First-principles data

Task: estimate the RPBE result for the neutral Znᵢ defect in MgCd₃Zn₄O₈ in P3m1 (32-atom cell, from the pure elements) (remark: doubtful: it includes the strain energy of another functional's geometry).
Answer: formation energy 3.00 eV

Task: estimate the vdW-DF result for the B2 TiCo(110) surface in Pm-3m (10.5 Å film) (remark: doubtful: it includes the strain energy of another functional's geometry).
Answer: surface formation energy 1.83 J m⁻²

Q: What does DFT (PBE) give for the Li_{Be} defect in quartz-type beryllium fluoride in P3₁21 (16.7% Li)?
A: The length of lattice vector a is 4.863 Å, the c lattice constant is 5.863 Å, the mean distance between the dopant and its 4 nearest neighbours is 1.861 Å and the per-atom volume change ΔV/V0 is 11.72 %.

Q: What does DFT (PBEsol) give for GaVC₂ in P6₃mc?
A: The lowest zone-center optical phonon frequency (negative if imaginary) is 78.11 cm⁻¹.

Q: What does PET-OMat-S+D3(BJ) (machine-learned potential) give for gallium(II) selenide (GaSe) in P-6m2?
A: The atomic volume is 24.5 Å3/atom.
In experiments on it, the volume is 24.14 Å³/atom (diffraction).

Task: estimate the DFT (PBE) result for Zr4AsP7 in Pm (remark: doubtful: it includes the strain energy of another functional's geometry).
Answer: mixing enthalpy with respect to Pnma ZrAs₂ and Pnma ZrP₂ 18.05 meV atom⁻¹

Q: What does DFT (PBEsol) give for the orthorhombic nickel germanide(001) surface (11.5 Å film)?
A: The surface formation energy is 1.68 J m⁻².

Q: What does HSE06@PBE give for the Ge₂N₂O(110) surface in Imm2 (11.8 Å film)?
A: The electron affinity χ is 4.81 eV.

Q: What does DFT (PBEsol) give for Zr3Ta3Al2C4 in P-3m1?
A: The near-Fermi-level density of states (DOS, window half-width ≈ 0.4 eV) is 0.309 states/eV per atom.

Task: estimate the DFT (PBEsol) result for the Cd₂P₃I(001) surface in C2/c (3.7 Å film).
Answer: calculated energy band gap 1.24 eV
In experiments on bulk Cd2P3I (C2/c), the band gap is 1.74 eV (powder).

Task: estimate the PBE+D3(BJ) result for Cu₂SeBr in R3m.
Answer: near-Fermi-level density of states (DOS, window half-width ≈ 0.4 eV) 0.520 states/eV per atom

Q: What does r2SCAN meta-GGA give for the PtPdSi(010) surface in C2/m (5.9 Å film)?
A: The electron work function is 4.86 eV.

Q: What does PBE+U give for the Sr₂ZrTiO₆(100) surface in I4/m (8.4 Å film) (remark: doubtful: it includes the strain energy of another functional's geometry)?
A: The surface formation energy is 1.00 J m⁻².

Task: estimate the DFT (PBEsol) result for the rutile hafnia(001) surface in P4₂/mnm (6.4 Å film).
Answer: ionization potential (IP) 6.50 eV

Task: estimate the r2SCAN meta-GGA result for zircon-type lutetium orthovanadate.
Answer: atomic volume 12.7 Å3/atom
Measurements on it find a volume of 12.80 Å³/atom (298 K, diffraction).

Task: estimate the DFT (PBEsol) result for the (10-10) surface of wurtzite ZnO in P63mc (5.7 Å film).
Answer: calculated direct band gap 1.274 eV
Experimentally, bulk ZnO (wurtzite, P63mc) has a band gap of 3.44 eV (direct, low temperature).